DFT results

Formula	Space group	Theory	Mean atomic volume [Å³/atom]	measured
YNiSn	P-62m	r²SCAN	20	YNiSn (Pnma): volume 20.30 Å³/atom (diffraction)